Computed values

Task: estimate the PBEsol+DMFT result for GaPtCr4S8 (No. 216).
Answer: maximum dynamically screened moment of a d shell in the paramagnetic state 3.105 Bohr magnetons and largest instantaneous d-shell moment m_inst 3.344 Bohr magnetons

Task: estimate the RS-DDH result for ScCsS2O8 (No. 164).
Answer: computed electronic band gap 8.4 eV

Q: What does HSE12 give for CdSn2S2Se (No. 156) (using the Pb2CdS2Se cell parameters)?
A: The computed smallest direct gap is 0.918 eV.

Task: estimate the GGA-PBEsol result for ZrPdGa (P-6m2) (remark: doubtful: two programs disagree under PBEsol).
Answer: ab-plane electron-phonon resistivity at 300 K 68.40 μΩ·cm

Q: What does MACE-MPA-0 (machine-learned potential) give for Zn3BeTe2S2 (No. 5)?
A: The volume is 23 Å³ per atom.

Q: What does r²SCAN give for MoY2O6 (No. 121) (remark: doubtful)?
A: The mh* (harmonic average over directions) is 2.295 m0.

Q: What does HSEsol give for Mg6SeS5 (P-62m)?
A: The computed smallest direct gap is 4.142 eV.

Task: estimate the PBE0 result for CrIn2N3 (No. 12).
Answer: magnetic moment per atom 0.0 Bohr magnetons per atom

Task: estimate the HSE result for InYSTe (No. 160).
Answer: C13 11.66 GPa, C33 24.17 GPa, C44 8.97 GPa, VRH Poisson's ratio 0.255, aggregate compressional wave velocity VP 2.889 km s⁻¹ and transverse elastic wave velocity in the polycrystal 1.656 km s⁻¹

Task: estimate the HSE12s result for Mg2RuSn (P63/mmc).
Answer: near-Fermi-level density of states (DOS, window half-width ≈ 0.2 eV) 0.497 states/eV per atom

Q: What does GGA-PBEsol give for C11b PdTi2 ((110) in-plane biaxial strain of -1.5%) (remark: without LO-TO splitting)?
A: The highest-frequency Γ mode without LO–TO splitting is 326 cm⁻¹.

In the lab, unstrained TiSrO3 (perovskite, I4/mcm) shows a band gap of 3.26 eV (single crystal, 3 K, optical absorption).
Q: What does DD-RSH-CAM give for antiferrodistortive TiSrO3 (+3.6% shear, axes [110] and [001])?
A: The computed electronic band gap is 4.4 eV.

Task: estimate the HSE result for GaIn2Te2Se (No. 164) (remark: doubtful).
Answer: near-Fermi-level density of states (DOS, window half-width ≈ 0.2 eV) 0.423 states/eV per atom

Task: estimate the GGA-PBEsol result for Fe3WSi2 (No. 123) (+0.75% [100] uniaxial strain).
Answer: volume 11 Å³ per atom

Q: What does r²SCAN give for MgCs2SiTe4 (No. 121)?
A: The mh* (harmonic average over directions) is 0.622 m0.

Task: estimate the HSE result for Cu2Ba (No. 191).
Answer: formation energy per atom 0.0 eV atom⁻¹

Task: estimate the PET-OMat-S (machine-learned potential) result for Ga2Te2Se (I41md) (remark: doubtful: the cell is unstable against strain in DFT).
Answer: Voigt–Reuss–Hill shear modulus 12.98 GPa, Young's modulus E in the Hill approximation 32.15 GPa, C11 53.96 GPa, C12 10.23 GPa, C13 7.32 GPa and C33 32.48 GPa

Task: estimate the GGA-PBEsol result for Sb6WO12 (No. 148).
Answer: εs 24

Q: What does revTPSS give for SC16 GaAs (remark: doubtful: it includes the strain energy of another functional's geometry)?
A: The energy relative to zinc blende is 107.0 meV/atom.

Q: What does rev-vdW-DF2 give for CdAu2Y (No. 225) (remark: doubtful: it includes the strain energy of another functional's geometry)?
A: The formation energy per atom is -0.7 eV atom⁻¹.

Q: What does PBEsol+DMFT give for NiIrLa (No. 74)?
A: The computed electronic band gap is 0.0 eV.

Task: estimate the PBEsol0 result for spinel Ni2GeO4 (remark: without LO-TO splitting).
Answer: highest-frequency Γ mode without LO–TO splitting 790 cm⁻¹

Measurements on PdSe2 (Pbca) find a volume of 21.20 Å³/atom (diffraction).
Task: estimate the rVV10 result for PdSe2 (No. 14).
Answer: volume 23 Å³ per atom

Q: What does HSE give for Ba2Ga3Si (P6/mmm) (-3% biaxial strain in the (11-20) plane)?
A: The near-Fermi-level density of states (DOS, window half-width ≈ 0.4 eV) is 0.372 states/eV per atom, the elastic strain energy is 17.90 meV/atom and the average in-plane stress (tensile positive) is -3.556 GPa.